At the MS2 level, tetragonal HfZrSe₄ (space group I4̄m2) shows a mean atomic volume of 26 Å3/atom.
According to DFT-LDA, trigonal InAlNSb (space group P3m1) (-2% [0001] uniaxial strain) has a mean atomic volume of 21 Å3/atom.
At the DFT (PBEsol) level, monoclinic Mo₃Ag (space group P2/m) shows a mean atomic volume of 16 Å3/atom.
According to DFT (PBE), orthorhombic SiC (space group Imm2) ((001) in-plane biaxial strain of -3%) has a mean atomic volume of 11 Å3/atom. In experiments on unstrained SiC (R3m), the volume is 10.33 Å³/atom (diffraction).
At the DFT (PBE) level, monoclinic TiNb₂Mo₅ (space group Cm) shows a mean atomic volume of 16 Å3/atom.
At the DFT (PBEsol) level, tetragonal LaScIn₆ (space group P4/mmm) ((001) in-plane biaxial strain of +3.6%) shows a mean atomic volume of 25 Å3/atom.
According to PET-MAD-S 1.6 (machine-learned potential), orthorhombic AgGaS₂ (space group Amm2) has a mean atomic volume of 20 Å3/atom. Experiment gives AgGaS2 (I-42d) a volume of 21.30 Å³/atom (diffraction).
According to DFT-LDA, Pb3S2Te (space group P-3m1) has a mean atomic volume of 27 Å3/atom.
According to r2SCAN+D3(BJ), cubic KGeI₃ has a mean atomic volume of 40 Å3/atom.
At the SevenNet-l3i5 (machine-learned potential) level, Pb2ZrTiO6 (space group Amm2) shows a mean atomic volume of 14 Å3/atom.
According to PET-OMAD-S (machine-learned potential), W5MoN6 (space group P-6m2) has a mean atomic volume of 10 Å3/atom.
According to PW91, rutile (TiO₂) has a mean atomic volume of 11 Å3/atom. In the lab, TiO2 (P42/mnm) shows a volume of 10.39 Å³/atom (diffraction).